DFT-HSE06 predicts that trigonal BaNb$_{2}$O$_{6}$ (space group #162) has a computed band-gap energy of 4.94 eV. Experimentally, BaNb2O6 (C2221) has a band gap of 3.77 eV (powder, diffuse reflectance).
DFT-HSE06 predicts that tetragonal Na$_{2}$SrCoO$_{4}$ (space group #82) has a computed band-gap energy of 2.69 eV.
DFT-HSE06 predicts that orthorhombic FrNa$_{5}$As$_{2}$ (space group #71) has a computed band-gap energy of 0.33 eV.
DFT-HSE06 gives LaAsS3 (space group P21/m) a computed band-gap energy of 2.34 eV.
DFT-HSE06 gives Na2Ni(SeO4)2·2H2O (space group P-1) a computed band-gap energy of 5.31 eV.
DFT-r2SCAN gives Tb11Pd4In9 (space group Cmmm) (remark: 4f levels left out) a computed band-gap energy of 0.00 eV.
DFT-HSE06 predicts that C27H28AsI2PPd (space group P1) has a computed band-gap energy of 2.88 eV.
DFT-HSE06 predicts that orthorhombic CsRb$_{2}$PtO$_{4}$ (space group #71) has a computed band-gap energy of 2.18 eV.
DFT-HSE06 predicts that KIn2NpI6 (space group R3) has a computed band-gap energy of 2.90 eV.
DFT-HSE06 predicts that Ag2CdSnTe4 (space group I-42m) has a computed band-gap energy of 0.59 eV.
DFT-HSE06 gives PuNi3-type GdCo$_{3}$ a computed band-gap energy of 0.00 eV.
r²SCAN+rVV10 predicts that orthorhombic Cs$_{3}$KSe$_{4}$ (space group #71) has a computed band-gap energy of 1.05 eV.
r²SCAN+U+rVV10 predicts that monoclinic K$_{3}$Ag$_{2}$FeCl$_{9}$ (space group #12) has a computed band-gap energy of 0.00 eV.
DFT-HSE06 predicts that orthorhombic Ca$_{2}$GaSbSe$_{5}$ (space group #36) has a computed band-gap energy of 1.41 eV.
DFT-HSE06 gives Cs3HSe2O8 (space group C2/c) a computed band-gap energy of 6.09 eV.
DFT-HSE06 gives tetragonal MgBeSn$_{2}$P$_{4}$ (space group #82) a computed band-gap energy of 1.88 eV.
r²SCAN+rVV10 predicts that monoclinic Y$_{6}$CTe$_{2}$ (space group #14) has a computed band-gap energy of 0.00 eV.
DFT-HSE06 predicts that Bi2MgS4 (space group C2/m) has a computed band-gap energy of 2.33 eV.
DFT-HSE06 gives cubic Tl$_{2}$TcBr$_{6}$ (space group #225) a computed band-gap energy of 2.44 eV.
r²SCAN+rVV10 gives monoclinic Ba$_{2}$PtAs$_{2}$ (space group #12) a computed band-gap energy of 0.00 eV.
r²SCAN+rVV10 predicts that monoclinic In$_{2}$Sn$_{2}$Se$_{5}$ (space group #12) has a computed band-gap energy of 0.09 eV.
DFT-r2SCAN predicts that YNi2Zn4 (space group P42/mnm) has a computed band-gap energy of 0.00 eV.
DFT-HSE06 predicts that RbLuSiS4 (space group Pnma) has a computed band-gap energy of 3.66 eV.
DFT-HSE06 gives tetragonal BaMg$_{2}$Zr$_{2}$O$_{7}$ (space group #139) a computed band-gap energy of 4.69 eV.